Computed values

PBEsol gives La6Pb3O2 in I4/mmm (at the lattice parameters of La6Sn3O2) (remark: without LO-TO splitting) a highest zone-center phonon of 289 cm-1.
PET-MAD-S 1.6+D3(BJ) (machine-learned potential) predicts that La4Ge2Br3Cl in Cm (remark: without LO-TO splitting) has a highest zone-center phonon of 181 cm-1.
PBEsol predicts that Co6Zn3Si2Ge in Cmmm ((001) biaxial strain, ε = -2%) (remark: without LO-TO splitting) has a highest zone-center phonon of 400 cm-1.
PBEsol predicts that Rb2PbZnF6 in Fm-3m (pressurized to 5 GPa) (remark: without LO-TO splitting) has a highest zone-center phonon of 533 cm-1.
Experimentally, FeSi (cubic B20, P213) has a highest zone-centre phonon of 454 cm⁻¹ (single crystal, 4 K, far-infrared reflectivity). PET-MAD-S 1.6 (machine-learned potential) gives B2 FeSi (remark: without LO-TO splitting) a highest zone-center phonon of 346 cm-1.
PBEsol predicts that In2Sc3N5 in R3m (remark: without LO-TO splitting) has a highest zone-center phonon of 670 cm-1.
SevenNet-0 (machine-learned potential) gives BaAg2SnTe4 in I222 (remark: without LO-TO splitting) a highest zone-center phonon of 150 cm-1.
optPBE-vdW predicts that Pb3SnS4 in C2/m (remark: without LO-TO splitting) has a highest zone-center phonon of 226 cm-1.
GFN1-xTB (tight binding) gives Ga3AlN4 in I-42m (-4.5% uniaxial strain along [001], other dimensions held) (remark: without LO-TO splitting) a highest zone-center phonon of 547 cm-1.
r2SCAN predicts that AgGaSiSe4 in I-4 (at the lattice parameters of AgInSiSe4) (remark: without LO-TO splitting) has a highest zone-center phonon of 396 cm-1.
rVV10 predicts that PdGeS4 in C2/m (remark: without LO-TO splitting) has a highest zone-center phonon of 331 cm-1.
PET-OMAD-S (machine-learned potential) gives Ba2LaNbO6 in I4/m (-0.8% uniaxial strain parallel to [100]) (remark: without LO-TO splitting) a highest zone-center phonon of 737 cm-1.